BaCdOSe (Pm) was studied in DFT-PBE (remark: doubtful: the result may have an error that comes from the set-up or the analysis), where its Cd-site bond distance averaged over the first neighbor shell equals 2.361 Å.

Within DFT-PBE, KMnSb (P4/nmm) is found to have a largest atomic spin magnetic moment of 4.041 μB. Experiment gives it an ordered moment of 4.1 μB (powder, for Mn, 11 K, neutron diffraction).

Within PBE+D3(BJ), AlB5As6 (Amm2) (at 2 GPa) is found to have an a of 6.653 Å, a b-axis lattice constant of 3.441 Å, a unit-cell edge length c of 18.29 Å, a density of 4.208 g/cm3, a mean nearest-neighbour distance of 1.974 Å and a smallest first-neighbour distance of arsenic of 1.879 Å.

Within DFT-PBEsol, alpha-tin monoxide (initial space group Cmce) (remark: doubtful: it includes the strain energy of another functional's geometry) is found to have an energy relative to the P4/nmm phase of 0.030 meV atom⁻¹.

Within MEAM (force field), Mn₂FeCo (P4/mmm) (uniaxial strain ∥ [001]: +1%) is found to have an E_strain of 0.354 meV atom⁻¹ and an applied uniaxial stress (σ > 0 for tension) of 0.951 GPa.

chromium disulfide (Fd-3m) (+3% isotropic strain within the (001) plane) was studied in DFT (LDA), where its D(E) averaged from about 0.4 eV below to about 0.4 eV above EF equals 0.683 states/eV per atom, its spin polarization near the Fermi level equals 77.74 % and its largest atomic spin magnetic moment equals 2.486 μB.

silver bromide (Fm-3m) (using the AgCl cell parameters) was studied in revPBE+D3(BJ) (remark: without LO-TO splitting), where its highest phonon wavenumber at q = 0 (without LO–TO splitting) equals 138 cm⁻¹. In experiments on unstrained AgBr (Fm-3m), the highest zone-centre phonon is 85 cm⁻¹ (25 K, far-infrared reflection).

Within MEAM (force field), Co₂Al₅ (P6₃/mmc) (+1.6% isotropic strain within the (0001) plane) is found to have a volume per atom of 14.4 A^3/atom. Experiment gives unstrained Co2Al5 (P63/mmc) a volume of 13.67 Å³/atom (diffraction).

A15 Mo₃Os (+2.4% isotropic strain within the (001) plane) was studied in PET-OMat-S (machine-learned potential), where its lowest zone-center optical phonon frequency (negative if imaginary) equals 99.57 cm⁻¹.

Au2ZnSiS4 (I-42m) (at 2 GPa) was studied in DFT (r2SCAN), where its volumetric strain equals -2.367 %.

Ta₃TiSi₈ (C222) (uniaxial strain ∥ [010]: -1.2%) was studied in LAK, where its theoretical band gap equals 0.00 eV.

Nb₂AsP (Imm2) (uniaxial strain ∥ [001]: -0.75%) was studied in DFT (r2SCAN), where its theoretical band gap equals 0.00 eV.

Within DFT (r2SCAN), HfWO₄ (Pc) is found to have a formation enthalpy of -2.78 eV per atom.

Within DFT-PBEsol, rock-salt CaS (Fm-3m) is found to have a density of 2.672 g/cm3, a mean nearest-neighbour distance of 2.820 Å, an a of 5.639 Å and an average distance from the S site to its 6 nearest neighbors of 2.820 Å. Experiment gives it a density of 2.58 g/cm³ (oldhamite, specific gravity) and a = 5.69 Å (cubic).

Al3As2Sb (I-4m2) was studied in DFT (LDA), where its direction-averaged hole mass mh (harmonic mean) equals 0.215 mₑ, its Hill-averaged shear modulus GH equals 38.45 GPa, its VRH-averaged elastic modulus E equals 96.89 GPa, its elastic constant C11 equals 126.6 GPa and its elastic constant C12 equals 26.52 GPa.

hcp lithium (+2.4% isotropic strain within the (11-20) plane) was studied in optB88-vdW, where its D(E) averaged from about 0.2 eV below to about 0.2 eV above EF equals 0.489 states/eV per atom, its avg. Fermi velocity vF equals 8.023 10⁵ m/s, its E_strain equals 1.975 meV atom⁻¹ and its avg. in-plane stress (+ = tension) equals 0.657 GPa.

CuGaSi (F-43m) (using the AgGaSi cell parameters) was studied in DFT-PBE (remark: doubtful), where its lowest zone-center optical phonon frequency (negative if imaginary) equals 43.26 cm⁻¹.

KSbS₂ (R-3m) was studied in DFT-PBE (remark: without LO-TO splitting), where its highest phonon wavenumber at q = 0 (without LO–TO splitting) equals 247 cm⁻¹.

magnesium cobaltite (Pmmn) ((100) plane strained biaxially by -3.6%, remaining dimensions unchanged) was studied in r2SCAN+rVV10 (remark: doubtful), where its direction-averaged hole mass mh (harmonic mean) equals 3.018 mₑ.

Within DFT (LDA), a sheet of Ge4SSeTe2 (+1% biaxial strain in its plane) is found to have an EA of 4.04 eV.

ScSbSe₃ (Immm) was studied in MACE-MPA-0 (machine-learned potential) (remark: doubtful: it relaxed to a cell whose proportions differ from the given one's by over 8%), where its volume per atom equals 26.8 A^3/atom.

Within DFT-PBEsol, wurtzite indium antimonide (P6₃mc) is found to have a volume per atom of 34.6 A^3/atom. When InSb (F-43m) is measured, the volume is 33.98 Å³/atom (diffraction).

B₄AsN₃ (P-43m) was studied in r2SCAN+D3(BJ), where its theoretical band gap equals 0.80 eV.

Within PET-OMat-S (machine-learned potential), ZrCo₃Si₄ (Pmm2) (remark: without LO-TO splitting) is found to have a highest phonon wavenumber at q = 0 (without LO–TO splitting) of 466 cm⁻¹.

Within DFT-PBE, Pb2ZrTiO6 (P4mm) (+0.75% uniaxial strain along [100]) is found to have an electron band mass of 0.85 mₑ.

beta-tin (uniaxial strain ∥ [110]: -2.4%, transverse dimensions constant) was studied in GFN1-xTB (tight binding), where its E_strain equals 6.668 meV atom⁻¹ and its applied uniaxial stress (σ > 0 for tension) equals -4.042 GPa.

aluminum nitride was studied in DFT-PBE, where its lowest zone-center optical phonon frequency (negative if imaginary) equals 235.8 cm⁻¹ and its ⟨ε∞⟩ equals 4.562. Measurements on it find an electronic permittivity of 4.6.

Ir₂TlGe₂ (P-3m1) was studied in DFT-PBEsol, where its density equals 13.56 g/cm3, its mean nearest-neighbour distance equals 2.482 Å, its a equals 4.606 Å, its unit-cell edge length c equals 4.891 Å and its average distance from the Ge site to its 5 nearest neighbors equals 2.669 Å.

Within DFT-PBEsol, Nb4CN3 (P-3m1) is found to have a formation enthalpy of -1.18 eV per atom.

gallium phosphide (Fm-3m) (using the InP cell parameters) was studied in DFT-PBEsol, where its D(E) averaged from about 0.2 eV below to about 0.2 eV above EF equals 0.669 states/eV per atom and its avg. Fermi velocity vF equals 7.474 10⁵ m/s.

Within DFT-PBEsol, a freestanding sheet of HfZrSn₂Te₈ (under an in-plane biaxial strain of -1.5%) is found to have a D(E) averaged from about 0.2 eV below to about 0.2 eV above EF of 0.423 states/eV per atom, an E_strain of 4.447 meV atom⁻¹ and a mean in-plane stress (σxx + σyy)/2 (negative in compression) of -0.936 N/m.

Within revPBE, SnGeO₄ (I-4) (using the SnSiO₄ cell parameters) is found to have a theoretical band gap of 2.59 eV.